Experiment gives Si (P63/mmc) a highest zone-centre phonon of 516 cm⁻¹ (4-layer polytype, powder, Raman at room temperature). With PBEsol, we obtain for hexagonal diamond elemental silicon [P63/mmc] (remark: without LO-TO splitting) a top optical phonon of 503 cm⁻¹.